Simulation summary

Crystal; Symmetry; Case; expt.; Method; Remark; Volume per atom [Å³ per atom]
AgLi8; #139; -; -; DFT-PBEsol; -; 18.1
bcc Ar; Im-3m; -; -; r2SCAN+D3(BJ); doubtful: two programs disagree under rVV10; 38.1
rock salt ScN; #225; +1.5% biaxial strain in the (110) plane; unstrained ScN (Fm-3m): volume 10.94 Å³/atom (diffraction); DFT-PBEsol; -; 11.4
AgPd2Fe; #123; -; -; SevenNet-0 (machine-learned potential); doubtful: it relaxed to a cell whose proportions differ from the given one's by over 8%; 15.3
BaCuTeO6; P312; -; -; DFT-PBEsol; -; 14.6
alpha′-InAg3; -; +1.2% uniaxial strain along [111]; unstrained InAg3 (Pm-3m): volume 17.79 Å³/atom (diffraction); DFT (r2SCAN); -; 18.5
TaTiCo6; Pmm2; -; -; DFT (r2SCAN); doubtful; 12.1
NbCa3N3; #63; -; -; DFT-PBEsol; -; 16.7
MnS6F2; C2/m; -3.6% biaxial strain in the (010) plane; -; r2SCAN+rVV10; -; 17.7
CsCl-type IrTi; -; at 8 GPa; IrTi (P4/mmm) at ambient pressure: volume 15.21 Å³/atom (diffraction); r2SCAN+rVV10; -; 14.4
KSbF6; #225; +1% uniaxial strain along [001]; -; DFT-PBEsol; -; 23.4
Ni4Co2FeMn; #25; -4.5% biaxial strain in the (001) plane; -; DFT-PBEsol; -; 10.2